MgPbPAs [R3m] by PBEsol -> average volume per atom 27.6 A^3/atom
natrite (Na2CO3) by PBE+D3 -> calculated direct band gap 3.909 eV
orthorhombic Hf2ZrSnO8 [Pmm2, #25] by PBE (remark: doubtful) -> mh* (harmonic average over directions) 1.494 m_e
trigonal Hg2Sb2Te5 [P-3m1, #164] by LDA (remark: doubtful) -> density of electronic states g(E) within roughly 0.2 eV on either side of the Fermi level 0.252 states/eV per atom
rhombohedral PbB2SiO6 [R-3, #148] by PBE -> ΔHf -2.24 eV per atom
trigonal TaNbCN [P3m1, #156] by PBEsol -> unit-cell edge length a 3.244 angstrom, cell parameter along the c axis 5.851 angstrom, density 9.339 g/cm3, avg. NN distance rNN 2.019 angstrom
trigonal ordered SnS0.2SeTe0.8 [P3m1, #156], with the lattice vectors of Pt5SSe5Te4 by optB86b-vdW (remark: doubtful: the average over energy may be far from the value at the Fermi level itself, and can even change the other way) -> density of electronic states g(E) within roughly 0.4 eV on either side of the Fermi level 0.366 states/eV per atom
rhombohedral Si5P6O25 [R-3, #148], (0001) in-plane biaxial strain of +3.6% by PET-OMat-S (machine-learned potential) -> elastic strain energy 13.00 meV per atom, ⟨σ∥⟩ (tension positive) 4.813 GPa
monoclinic ordered Cd2P3I0.5Cl0.5 [C2, #5], (010) in-plane biaxial strain of +0.8% by CHGNet 0.3.0 (machine-learned potential) -> average volume per atom 24.4 A^3/atom
ZrSnSe4, sheet, -0.75% biaxial strain in its plane by PBEsol -> elastic strain energy 1.126 meV per atom, average in-plane stress (tensile positive) -0.583 N/m
trigonal Y3Sc2InN6 [P3m1, #156] by PET-OMAD-S (machine-learned potential) -> elastic tensor component C44 103.6 GPa
hexagonal diamond Si by HSE06@PBE -> calculated bandgap 1.01 eV [experiment: band gap = 1.2 eV (4-layer polytype, optical transmission)]
BaSrHf2O6 [Amm2] by LDA -> average volume per atom 13.7 A^3/atom
orthorhombic Ca3CdO4 [Cmmm, #65], -1% uniaxial strain parallel to [100] by PBEsol (remark: without LO-TO splitting) -> highest phonon wavenumber at q = 0 (without LO–TO splitting) 471 cm^-1
TiWO5 [Pm], at 5 GPa by r²SCAN -> unit-cell edge length a 6.099 angstrom, length of lattice vector b 3.685 angstrom, cell parameter along the c axis 7.227 angstrom, density 6.379 g/cm3, avg. NN distance rNN 1.852 angstrom
rhombohedral ordered Sn0.2Si0.8C [R3m, #160] by PET-OMAD-S+D3(BJ) (machine-learned potential) (remark: without LO-TO splitting) -> highest phonon wavenumber at q = 0 (without LO–TO splitting) 917 cm^-1
monoclinic In3GaN3As [Pm, #6], -3.6% axial strain along [100] at fixed cross-section by PET-MAD-S 1.6 (machine-learned potential) -> elastic strain energy 15.99 meV per atom, stress along the uniaxial loading direction (positive for tension) -8.566 GPa
W6Mo [Fmmm], +1.5% uniaxial strain along [010] by EAM (force field) -> elastic strain energy 4.347 meV per atom, stress along the uniaxial loading direction (positive for tension) 5.870 GPa
monoclinic Zn4S3O [Cm, #8], (010) in-plane biaxial strain of +2.4% by PBEsol+D3 -> calculated direct band gap 0.547 eV
monoclinic ordered RuNiGe0.5Si1.5 [Pm, #6] by PBEsol -> density of electronic states g(E) within roughly 0.2 eV on either side of the Fermi level 0.350 states/eV per atom
orthorhombic ordered Sn0.5Ge0.5O2 [Cmmm, #65], +1.6% uniaxial strain parallel to [100] by PBE -> average volume per atom 11.3 A^3/atom
CdPd [Pm-3m] by r²SCAN -> average volume per atom 17.0 A^3/atom [experiment: CdPd (P4/mmm): volume = 16.64 Å³/atom (diffraction)]
Mg3CdO4 [Pm-3m] by PBEsol -> average volume per atom 10.6 A^3/atom
hexagonal PtSi [P63mc, #186] by PBE -> average volume per atom 19.6 A^3/atom [experiment: PtSi (Pnma): volume = 14.95 Å³/atom (diffraction)]